Computed values

1. Ru₃Ti₂Al in P3̄m1: WC (remark: doubtful: it includes the strain energy of another functional's geometry) enthalpy of formation -0.78 eV atom⁻¹
2. Si3HfO8 in Pmmm: PBEsol enthalpy of formation -2.72 eV atom⁻¹
3. chalcopyrite ZnSiAs₂: PET-OMAD-S+D3(BJ) (machine-learned potential) enthalpy of formation -0.12 eV atom⁻¹; vs measured: formation enthalpy -92.9 kJ/mol
4. Mg₃TeSe₂ in Cmc2₁: PBEsol enthalpy of formation -1.08 eV atom⁻¹
5. ZrZn3 in P63/mmc: MACE-MPA-0 (machine-learned potential) enthalpy of formation -0.29 eV atom⁻¹
6. Li₂Pt in P6/mmm: PBE (remark: doubtful: it includes the strain energy of another functional's geometry) enthalpy of formation -0.52 eV atom⁻¹
7. La3Te2S in I4/mmm: WC enthalpy of formation -1.76 eV atom⁻¹
8. Bi3AsSe6 in Cm, sheet, 1 layer: PBE+D3(BJ) enthalpy of formation -0.24 eV atom⁻¹
9. anti-CdCl2-type Cs2O in R-3m: SevenNet-0+D3(BJ) (machine-learned potential) enthalpy of formation -1.11 eV atom⁻¹; vs measured: formation enthalpy -345.9 kJ/mol, or -1.195 eV/atom (298 K, thermochemical tables)
10. GeBiSbTe4 in R3m, sheet, 1 layer: LDA enthalpy of formation -0.09 eV atom⁻¹
11. In₃AsP₂ in Cc: AM05 (remark: doubtful: it includes the strain energy of another functional's geometry) enthalpy of formation -0.21 eV atom⁻¹
12. Y₂Sc₃N₅ in Immm: PBE enthalpy of formation -1.78 eV atom⁻¹
13. In₅AlAs₅P in Pmm2: WC (remark: doubtful: it includes the strain energy of another functional's geometry) enthalpy of formation -0.24 eV atom⁻¹
14. AlIn5N2As3Sb in P1: PET-MAD-S 1.6 (machine-learned potential) enthalpy of formation -0.19 eV atom⁻¹
15. Si₂GeO₆ in C222: revPBE (remark: doubtful: it includes the strain energy of another functional's geometry) enthalpy of formation -2.23 eV atom⁻¹
16. ordered Hf₀.₂₅Zr₀.₅Ti₀.₂₅N in P2/m: PBEsol enthalpy of formation -1.89 eV atom⁻¹
17. Co₂HfSi₂ in I4/mmm: PBE (remark: doubtful: it includes the strain energy of another functional's geometry) enthalpy of formation -0.70 eV atom⁻¹
18. LaYLuScO₆ in R3: PBEsol enthalpy of formation -3.53 eV atom⁻¹
19. CuAlW₂O₈ in C2/c: PBE enthalpy of formation -2.11 eV atom⁻¹
20. SnSSe in P3m1: PBE+D3 enthalpy of formation -0.42 eV atom⁻¹
21. Mo₃ReS₄Se₄ in Pm: LDA enthalpy of formation -0.79 eV atom⁻¹
22. ordered W₀.₅Mo₀.₅InAs in C2/m: PBEsol enthalpy of formation 0.21 eV atom⁻¹
23. SiGeO4 in P63: r2SCAN enthalpy of formation -2.35 eV atom⁻¹
24. ZrSSe in Cm: rVV10 enthalpy of formation -1.51 eV atom⁻¹
25. ZnSe₂O₅ in Pbcn: r2SCAN+D4 enthalpy of formation -1.05 eV atom⁻¹; vs measured: formation enthalpy -888.3 kJ/mol (298 K, approximate, derived from dissolution enthalpy, acid solution calorimetry)
26. HfZr2SnS8 in Cm: PET-OMat-S+D3(BJ) (machine-learned potential) enthalpy of formation -1.37 eV atom⁻¹
27. Cd₅HgS₃Se₃ in Pm: PBE enthalpy of formation -0.54 eV atom⁻¹
28. CoFe in P6̄m2: PBE (remark: doubtful) enthalpy of formation 0.15 eV atom⁻¹
29. Si₃Ge₂C₇ in Cm: r2SCAN enthalpy of formation 0.57 eV atom⁻¹
30. Sc₃TiN₄ in Pm3̄m: vdW-DF-cx (remark: doubtful: it includes the strain energy of another functional's geometry) enthalpy of formation -2.11 eV atom⁻¹
31. ordered AlAs₀.₅Sb₀.₅ in R3m: PBE enthalpy of formation -0.29 eV atom⁻¹
32. NbW₃Se₂S₂Te₄ in Pm: optB88-vdW enthalpy of formation -0.46 eV atom⁻¹